Calculated properties

Compound; Space group; System; experiment; Method; Remark; Result
Co3SeSn2Te; R3m; -; -; RPBE; doubtful: it includes the strain energy of another functional's geometry; formation energy 0.02 eV per atom
Ge7Si3; R3m; ε_biax = -3% in the (0001) plane; -; PBEsol; -; "lattice constant a 3.845 Å; lattice constant c 49.20 Å; density 4.688 g/cm³; mean distance to the nearest neighbour 2.381 Å; shortest distance from Si to its first shell of neighbours 2.351 Å; longest distance from Si to its first shell of neighbours 2.404 Å"
Pd-Au-In-Sn compound Pd3AuInSn; P3m1; -; -; MACE-MPA-0 (machine-learned potential); -; lowest optical phonon at the zone centre (negative if imaginary) 56.40 cm⁻¹
Ni-Pt compound NiPt; P2; -; Ni0.5Pt0.5 (alloy, Fm-3m): ordered moment 0.28 μB (for Ni, magnetic diffuse neutron scattering); LDA (VWN); -; "density of states within about 0.2 eV of the Fermi level 1.687 states/eV per atom; spin polarisation near the Fermi level -53.94 %; largest spin moment on one atom 0.794 μB"